| formula | symmetry | theory | remark | result | measured |
|---|---|---|---|---|---|
| RbZnGaBr₆ | P312 | PET-OMAD-S (machine-learned potential) | - | K0 17 GPa | - |
| InRhPdZn | F-43m | r2SCAN+rVV10 | - | volume per atom 15.1 Å³/atom | - |
| SrMoF6 | C2/m | DFT-r2SCAN | doubtful: it relaxed to a cell whose proportions differ from the given one's by over 8% | formation energy per atom -3.28 eV atom⁻¹ | - |
| Ga6Se5S | Cm | r2SCAN+D3(BJ) | - | mean interatomic distance between sulfur and its 3 nearest neighbouring atoms 2.347 Å; mean interatomic distance between selenium and its 3 nearest neighbouring atoms 2.455 Å | - |
| TiTe | I4₁md | DFT-r2SCAN | - | volume per atom 21.2 Å³/atom | TiTe (P63/mmc): volume 20.34 Å³/atom (diffraction) |
| Na₃AuI₂ | I4/mmm | DFT-r2SCAN | - | volume per atom 31.5 Å³/atom | - |
| RbGaSbH | P3m1 | WC | - | formation energy per atom -0.32 eV atom⁻¹ | - |
| K₂MgH₄ | I4/mmm | DFT-r2SCAN | - | formation energy per atom -0.35 eV atom⁻¹ | - |